Calculated properties

tetragonal CaLiSb (I4/mmm) / PET-OMAD-S (machine-learned potential) / E_form: -0.82 eV/atom
rhombohedral RhScAl2S6 (R-3) / PET-OMat-S (machine-learned potential) / isotropic shear modulus μ (Hill approximation): 46.79 GPa / Hill Young's modulus E_H: 116.9 GPa / elastic constant C11: 142.3 GPa / elastic constant C12: 49.00 GPa / elastic constant C13: 47.81 GPa / elastic constant C33: 126.8 GPa
rhombohedral InBiO2 (R-3m) / HSE / E_form: -1.16 eV/atom
orthorhombic BSeF (Amm2) / RS-DDH / computed band gap E_g: 4.18 eV
K2HgSiS4 (I-42m) / GGA-PBEsol / average volume per atom: 27.5 Å^3/atom
HgYAuGa (F-43m) / WC / average volume per atom: 20.2 Å^3/atom
tetragonal ordered Mg0.75Cd0.25Se (P-4m2) / r²SCAN / lowest ω_opt(Γ) (< 0 if imaginary): 47.53 cm-1
rhombohedral KSnAs (R3m) / MACE-MPA-0 (machine-learned potential) / compression modulus: 26 GPa
orthorhombic HfTiCoNi (Amm2) / GGA-PBEsol / lowest ω_opt(Γ) (< 0 if imaginary): 110.6 cm-1
KNa2VSe4 (I-42m) / r²SCAN (remark: doubtful) / static dielectric constant: 10.2
MgGa2GeN4 (Pm) / GGA-PBEsol (remark: without LO-TO splitting) / ω_max(Γ): 797 cm-1
trigonal Ga3BP3Sb (P3m1) / DFT-LDA / near-Fermi-level density of states (DOS, window half-width ≈ 0.2 eV): 0.146 states/eV per atom
rhombohedral CuCrSe2 (R3m), external pressure of 15 GPa / r2SCAN+rVV10 / net magnetic moment μ: 0.75 μB per atom
orthorhombic MgIr3 (Imm2), (001) biaxial strain, ε = -2.25% / GGA-PBEsol / average volume per atom: 13.9 Å^3/atom
trigonal CaMg2AsBi (P3m1) / GGA-PBEsol / computed band gap E_g: 0.56 eV
monoclinic ordered Hf0.75Ti0.25O2 (C2/m), in the Hf3ZrO8 lattice / r²SCAN (remark: without LO-TO splitting) / ω_max(Γ): 749 cm-1
rhombohedral Sr3Be3SbAs2H3 (R3) / r2SCAN-L / E_form: -0.78 eV/atom
orthorhombic MgCdSSe (Pmm2), (010) biaxial strain, ε = -0.8% / PET-MAD-S 1.6+D3(BJ) (machine-learned potential) / orientation-averaged phonon thermal conductivity at 300 K: 8.889 W/m·K / isotropic average of the lattice thermal conductivity tensor at 300 K in the absence of isotopic disorder: 9.231 W/m·K
rhombohedral AgInSe2 (R-3m) / MACE-MPA-0 (machine-learned potential) / lowest ω_opt(Γ) (< 0 if imaginary): 47.44 cm-1
SrCaI4 (Cmmm) / GGA-PBEsol (remark: without LO-TO splitting) / ω_max(Γ): 174 cm-1
tetragonal NiAuIn4 (P4/mmm) / r²SCAN (remark: doubtful: the cell and its end members may not have kept one structure) / energy of mixing ΔE_mix (reference states: AuIn2 and NiIn2, both in space group Fm-3m): 0.891 meV/atom
Sr2Cu2GeSi (P4mm) / GGA-PBEsol / resistivity ρ at 300 K: 29.3 uOhm cm
MgZnS2 (Pna21), +1% biaxial strain in the (001) plane / GGA-PBEsol (remark: without LO-TO splitting) / ω_max(Γ): 352 cm-1
monoclinic Ag2CdSiSSe3 (Cm), biaxially strained by +2% in the (001) plane, cell otherwise fixed / r2SCAN+rVV10 / computed band gap E_g: 0.69 eV
monoclinic KNaAg2C4N4 (P2/m) / PET-OMat-S (machine-learned potential) / average volume per atom: 22.4 Å^3/atom
trigonal ScCu2GaO4 (P-3m1) / r2SCAN+D3(BJ)-ATM (remark: without LO-TO splitting) / ω_max(Γ): 759 cm-1
tetragonal Ga2AlBAs4 (P-42m) / PET-OMat-S (machine-learned potential) / lowest ω_opt(Γ) (< 0 if imaginary): 76.85 cm-1
FrAgHgS2 (I-4m2) / HSE12s / computed band gap E_g: 1.27 eV
NiAs-type MgS / PET-OMAD-S (machine-learned potential) / average volume per atom: 17.5 Å^3/atom; vs experiment: MgS (Fm-3m): volume = 17.61 Å³/atom (diffraction)
BeZn3S3Te (P3m1) / HSE / average volume per atom: 20.7 Å^3/atom
orthorhombic In2Te (Cmcm), (100) biaxial strain, ε = +1% / GGA-PBEsol (remark: without LO-TO splitting) / ω_max(Γ): 112 cm-1
tetragonal Pb2NbO4 (I4/mmm) / GGA-PBEsol / near-Fermi-level density of states (DOS, window half-width ≈ 0.2 eV): 0.389 states/eV per atom